Calculated properties

Q: What does rev-vdW-DF2 give for ordered PtS₁.₅Te₀.₅ (space group Pm)?
A: The V/N is 20 Å³/atom.

Q: What does BEEF-vdW give for As₂NbSn₂Ti (space group P4mm) (under biaxial strain of +4.5% in the (001) plane)?
A: The V/N is 22 Å³/atom.

Q: What does PET-MAD-S 1.6+D3(BJ) (machine-learned potential) give for As₂TeZn (space group R3m) (under biaxial strain of -0.5% in the (0001) plane)?
A: The V/N is 25 Å³/atom.

Task: estimate the r2SCAN result for B11 AgTi (under uniaxial strain of -0.8% in the [110] direction).
Answer: V/N 17 Å³/atom
In the lab, unstrained AgTi (P4/mmm) shows a volume of 17.17 Å³/atom (diffraction).

Q: What does r2SCAN give for SrNiCuAu (space group Pm) (-0.5% biaxial strain in the (100) plane)?
A: The V/N is 21 Å³/atom.

Q: What does rVV10 give for Ag₂GeMnS₄ (space group I4̄) (↑↑ spin arrangement)?
A: The V/N is 23 Å³/atom.

Q: What does PBEsol give for ScInS2 (space group R-3m)?
A: The V/N is 22 Å³/atom.

Q: What does r2SCAN give for KZnCoH6 (space group P312) (at 20 GPa)?
A: The V/N is 8 Å³/atom.

Q: What does PET-OMat-S (machine-learned potential) give for NbPdPtRh (space group P4mm)?
A: The V/N is 16 Å³/atom.

Task: estimate the PBEsol result for AgCo₄ (space group I4/m) (under biaxial strain of -1.5% in the (001) plane).
Answer: V/N 12 Å³/atom

Q: What does PET-OMAD-S (machine-learned potential) give for K2AlGaSe4 (space group P1)?
A: The V/N is 29 Å³/atom.

Task: estimate the SevenNet-0 (machine-learned potential) result for Li₂Nb₂O₇Pb (space group I4/mmm).
Answer: V/N 12 Å³/atom

Q: What does HSE06 give for AgCa₂Cl₆Li (space group R3) (under biaxial strain of +2% in the (0001) plane)?
A: The V/N is 26 Å³/atom.

Task: estimate the PBEsol result for CCrN₂V₂ (space group I4/mmm) (remark: not the ground state).
Answer: V/N 8 Å³/atom

Q: What does r2SCAN give for ordered Ge₀.₂₅Si₀.₇₅ (space group P3m1)?
A: The V/N is 21 Å³/atom.

Task: estimate the PET-OMAD-S (machine-learned potential) result for Na2HCl (space group P4/mmm).
Answer: V/N 19 Å³/atom